DFT results

Crystal; Space group; System; Theory; Remark; Result; observed
SnGeSi; P3m1; Tl on the Sn site (Tl_{Sn}) (next to 4 Ge), 1 of 8 replaced; PBEsol; -; DOS near EF (about ±0.4 eV) 0.147 states/eV per atom; -
Ti2MoReS8; Pmm2; -; PBE; doubtful: it includes the strain energy of another functional's geometry; E_form -0.90 eV/atom; -
ScTaGa2As2; F222; -; PBEsol; -; DOS near EF (about ±0.2 eV) 0.398 states/eV per atom; -
Mo3CrN4; P-3m1; In substituting for Cr, 1 in 4; MACE-MPA-0 (machine-learned potential); -; substitutional energy 2.95 eV; -
CuAl3; R-3m; (010) surface, film thickness 7.0 Å; PBE; -; work function 4.09 eV; -
BaAg2S2; P-3m1; -; PBEsol; -; "lattice parameter a 4.313 Å; unit-cell parameter c 7.151 Å; D_calc 6.014 g/cc; average nearest-neighbor distance 2.714 Å; shortest nearest-neighbor distance 2.615 Å"; a = 4.386, c = 7.194 Å (diffraction)
NbWS4; -; 2D form; LDA; -; DOS near EF (about ±0.4 eV) 0.437 states/eV per atom; -
magnesium metagermanate; C2/m; (100) surface, film thickness 6.2 Å; PBEsol; -; "average nearest-neighbor distance 1.819 Å; film thickness measured between the outermost atomic centers 6.046 Å; shortest nearest-neighbor distance 1.752 Å"; -
cotunnite-type CaH2; Pnma; neutral Ca vacancy, 24-atom cell, Ca-rich; SevenNet-0+D3(BJ) (machine-learned potential); -; formation energy 4.15 eV; -
Hf4Sn2SiGeO16; Pmmm; -; PBE; -; E_form -2.64 eV/atom; -
wurtzite gallium phosphide; P63mc; (11-20) surface, film thickness 7.7 Å; PBEsol+D3(BJ); -; IP 5.57 eV; GaP (F-43m): ionisation energy 6.05 eV
Hf6Co3NiSi6; Cm; -; r2SCAN; -; "mean interatomic distance between cobalt and its 4 nearest neighbouring atoms 2.301 Å; mean interatomic distance between nickel and its 4 nearest neighbouring atoms 2.320 Å"; -
NbAs; I41md; -; PBE; -; E_form -0.68 eV/atom; -
BaPbS2; R-3m; (11-20) surface, 6.5 Å film; PBEsol; -; E_surf 0.68 J m-2; -
MnP-type WP; Pnma; (001) surface, 12.5 Å film; PBEsol; -; DOS near EF (about ±0.2 eV) 0.504 states/eV per atom; -
TaTiB2; R-3m; (10-10) surface, film thickness 3.7 Å; PBE; -; work function 3.30 eV; -
Mg5ZnO6; C2/m; neutral O vacancy (next to 4 Mg and 2 Zn), 24-atom cell; PBE; -; "mean outward relaxation of the nearest neighbours around the defect -0.035 Å; maximum change in position of a host atom 0.296 Å"; -
Al10Sb5PAs4; P1; neutral native Al interstitial (Al_{i}), 40-atom supercell, elemental reference states; r2SCAN+rVV10; doubtful: it includes the strain energy of another functional's geometry; formation energy 2.88 eV; -
α-V2O5; Pmmn; sheet, 1 layer; PBE+D3(BJ); -; "average nearest-neighbor distance 1.701 Å; vertical distance between the top and bottom atoms 4.422 Å; lattice parameter a 3.570 Å; lattice constant b 11.31 Å"; -
TiMoGe2; P-6m2; (010) surface, 6.1 Å film; r2SCAN; -; DOS near EF (about ±0.2 eV) 0.870 states/eV per atom; -
PtHg2GaPb2; R-3m; neutral vacant Pb site (Va_{Pb}), 24-atom supercell, elemental reference states; LDA; doubtful: it includes the strain energy of another functional's geometry; formation energy 1.97 eV; -
TaNbN2; P-6m2; (11-20) surface, film thickness 7.4 Å; r2SCAN; doubtful: it includes the strain energy of another functional's geometry; E_surf 3.28 J m-2; -
GaAlO3; R3c; Hg on the Ga site (Hg_{Ga}), 1 of 8 replaced; PBEsol; -; substitutional energy 6.34 eV; -
Ti3CN2; P-3m1; -; PBE; -; "DOS near EF (about ±0.2 eV) 0.391 states/eV per atom; modulus of rigidity (Hill average) 192.1 GPa; aggregate Young's modulus Y (VRH) 464.6 GPa; C11 519.0 GPa; C12 134.4 GPa; C13 147.3 GPa"; -
InGaS3; Cm; (010) surface, 3.8 Å film; PBE+D3(BJ); -; electron affinity χ 3.57 eV; -
Mg3ZnS4; P4/mmm; (110) surface, 12.7 Å film; LDA; -; IP 5.39 eV; -
MgZrO3; R3c; (11-20) surface, 5.3 Å film; PBEsol; doubtful: it includes the strain energy of another functional's geometry; E_surf 1.27 J m-2; -
rock-salt MnO; Fm-3m; -; PW91; not the ground state; "DOS near EF (about ±0.2 eV) 0.468 states/eV per atom; average Fermi velocity 3.606 10⁵ m/s; spin polarization around the Fermi energy 41.28 %; max. atomic spin moment ms 4.212 μB"; ordered moment 4.7 μB (rock-salt, for Mn)
CaPd2As2; -; film with its surfaces parallel to the (100) planes, approximately 9 Å thick, indexed in the ordered unit cell, with P on the outermost As sites; PBEsol; doubtful; DOS near EF (about ±0.2 eV) 0.515 states/eV per atom; -
diamond cubic Si; Fd-3m; (110) surface, 17.4 Å film, hydrogen-capped; HSE06; -; IP 5.04 eV; -
Nb2S3Te; P3m1; -; optB88-vdW; doubtful; DOS near EF (about ±0.4 eV) 0.758 states/eV per atom; -
Mn2FeCo5; I4/mmm; -; PBEsol; -; magnetic moment per atom 2.12 μB per atom; -